[r2SCAN] Y₂Al in Pnma: atomic volume = 27 Å3/atom
[r2SCAN+rVV10] CsBrF₄ in Immm: atomic volume = 19 Å3/atom
[r2SCAN+rVV10] La6PtBr10 in P-1: atomic volume = 33 Å3/atom
[r2SCAN] Rb₅LiMoO₆ in P-4m2, ISPIN = 1: atomic volume = 25 Å3/atom
[r2SCAN+rVV10] CsPd₅BiS₂ in I4mm: atomic volume = 20 Å3/atom
[r2SCAN] MgCo₂B₂ in Fddd: atomic volume = 11 Å3/atom
[r2SCAN+rVV10] ReAlB in Cmcm: atomic volume = 11 Å3/atom
[r2SCAN+rVV10] KP₇ in P2₁/m: atomic volume = 26 Å3/atom
[r2SCAN] Mg2PtBe in P63/mmc: atomic volume = 16 Å3/atom
[r2SCAN] Zr3Ir3BeP2 in P-62m: atomic volume = 15 Å3/atom
[r2SCAN] Al₃NbV₂O₁₂ in C2/m: atomic volume = 11 Å3/atom
[r2SCAN+rVV10] Ge2As2Te in Cc: atomic volume = 26 Å3/atom
[r2SCAN+U] Li₅VO₂F₄ in C2/m: atomic volume = 8 Å3/atom
[r2SCAN+rVV10] In₂ZrBr₃Cl₃ in Cm: atomic volume = 29 Å3/atom
[r2SCAN] BaZn₈S₉ in P-4m2: atomic volume = 20 Å3/atom
[r2SCAN] CaRh2Si2 in I4/mmm: atomic volume = 17 Å3/atom
[HSE06] Ta₂Pt₂GaAl in Pmmn: atomic volume = 16 Å3/atom
[r2SCAN+rVV10] AcAsTe3S in P4/nmm: atomic volume = 29 Å3/atom
[r2SCAN] KZnGaCl₄ in Pnma: atomic volume = 29 Å3/atom
[PBEsol] LiPt₂Cu in Pmm2: atomic volume = 13 Å3/atom
[r2SCAN] PdTeSe in P2₁3: atomic volume = 23 Å3/atom
[r2SCAN] RbKWO₄ in C2/m: atomic volume = 19 Å3/atom
[r2SCAN] CaIn₇Ga in Fmm2: atomic volume = 25 Å3/atom
[PBE] In2SeS in R-3m: atomic volume = 25 Å3/atom
[r2SCAN] WOBr3 in P21/c: atomic volume = 26 Å3/atom
[r2SCAN] MgRh₆B₄ in P-6m2: atomic volume = 11 Å3/atom
[PBEsol] BaMg2Hg2 in I4/mmm: atomic volume = 27 Å3/atom
[r2SCAN] Ca₅La₄Pd₆ in R3: atomic volume = 27 Å3/atom
[r2SCAN] scheelite-type KIO₄: atomic volume = 17 Å3/atom [measured: volume 17.49 Å³/atom (diffraction)]
[r2SCAN] Li₉NS₃ in Pm-3m: atomic volume = 13 Å3/atom
[r2SCAN] Ag₂SiAs₂ in I-42d: atomic volume = 21 Å3/atom
[r2SCAN+rVV10] LiBeB₄N₅ in Cmcm: atomic volume = 9 Å3/atom